First-principles data

4H-SiC, +1.6% strain applied along the [1-100] axis / PW91 / volume: 10.6 Å³/atom; vs measured: unstrained SiC (R3m): volume = 10.33 Å³/atom (diffraction)
In2Cu3Ni3 [Pmm2, orthorhombic] / LDA / volume: 12.7 Å³/atom
Mo2VN3 [P-6m2, hexagonal] / GGA-PBEsol / volume: 9.4 Å³/atom
NaNdBiI [P4/mmm] / MACE-MPA-0 (machine-learned potential) / volume: 34.8 Å³/atom
SiO2 [P6222] / PBE+D3(BJ) / volume: 13.8 Å³/atom; vs measured: volume = 13.23 Å³/atom (diffraction)
Fe2Ge3 [P-4c2, tetragonal] / MACE-MPA-0 (machine-learned potential) / volume: 13.6 Å³/atom
ordered Ta0.6Nb0.4Ru [P4/mmm, tetragonal] / PET-MAD-S 1.6 (machine-learned potential) (remark: doubtful: it relaxed to a cell whose proportions differ from the given one's by over 8%) / volume: 15.8 Å³/atom
sillimanite (Al2SiO5) [Pnma, orthorhombic], under biaxial strain of -0.8% in the (100) plane / r²SCAN / volume: 10.3 Å³/atom; vs measured: unstrained Al2SiO5 (Pnma): volume = 10.37 Å³/atom (diffraction)
ordered In0.5Ga0.5N [P3m1, trigonal] / GGA-PBE / volume: 13.9 Å³/atom
lonsdaleite (C), under biaxial strain of +1.6% in the (0001) plane / r²SCAN / volume: 5.8 Å³/atom; vs measured: unstrained C (P63/mmc): volume = 5.56 Å³/atom (diffraction)
TaAs [P63mc, hexagonal] / GGA-PBEsol / volume: 18.1 Å³/atom
ordered In0.75Ga0.25N [Cm, monoclinic] / GGA-PBEsol / volume: 14.4 Å³/atom